orthorhombic Hf2TaSi2Ge (Cmmm, no. 65) by DFT-PBEsol → lowest optical phonon at the zone centre (negative if imaginary) 27.72 cm⁻¹
tetragonal Fe3Ni (P4/mmm, no. 123) by DFT-r2SCAN → net moment 2.3 μB per atom
cubic PtAg3 (Pm-3m, no. 221), +3.6% shear strain between [001] and [110] by MACE-MPA-0 (machine-learned potential) → energy relative to the unstrained cell 3.859 meV/atom, shear stress 1.993 GPa
orthorhombic beryllium silicon nitride, +1.5% biaxial strain in the (001) plane by DFT-r2SCAN → volume 9 Å³ per atom [experimental value: unstrained BeSiN2 (Pna21): volume = 8.36 Å³/atom (diffraction)]
Sc4Bi2PSe (P4/mmm) by DFT-r2SCAN → density 6.254 g/cm³, mean distance to the nearest neighbour 2.863 Å, lattice constant a 5.726 Å, lattice constant c 5.731 Å, mean distance from the Bi site to its 6 nearest neighbours 2.864 Å
CoI3 (C2/m), +1.6% uniaxial strain along [010] by rev-vdW-DF2 (remark: doubtful) → mean electron mass 1.09 electron masses
monoclinic La4SiGe3 (Cm, no. 8) by BEEF-vdW (remark: doubtful: it includes the strain energy of another functional's geometry) → energy of formation -0.8 eV per atom
tetragonal Hg2BeSTe2 (I-4m2, no. 119) by DFT-r2SCAN → energy of formation -0.3 eV per atom
orthorhombic CrAsSe (Pca21, no. 29), spins up-down-up-down by DFT-PBEsol → net moment 0.0 μB per atom
Fe6CAs2 (P-31m), at 10 GPa by HSE03 → computed band gap 0.0 eV
rhombohedral Ta4Mo3 (R3m, no. 160) by TM → density of states within about 0.2 eV of the Fermi level 0.850 states/eV per atom
cubic AgSnBi (P-43m, no. 215) by HSE12+SOC → density of states within about 0.4 eV of the Fermi level 0.444 states/eV per atom
trigonal Cd4Zn2S3Te3 (P3m1, no. 156) by AM05 → computed band gap 0.3 eV
ScSbSe3, two-dimensional structure, +1.6% biaxial strain in its plane by DFT (LDA) → hole mass (harmonic mean over directions) 0.389 m_e, energy relative to the unstrained cell 4.346 meV/atom, mean in-plane stress, positive in tension 1.610 N/m
Cd2Zn5Te7 (R3m), -0.5% biaxial strain in the (0001) plane by DFT-PBEsol → energy relative to the unstrained cell 0.509 meV/atom, mean in-plane stress, positive in tension -0.455 GPa
B20 MnSi (P213) by PBEsol+DMFT → largest lasting moment of a d shell in the paramagnet 0.793 μB, largest instantaneous moment of a d shell 2.033 μB, mass enhancement of the quasiparticles 1.982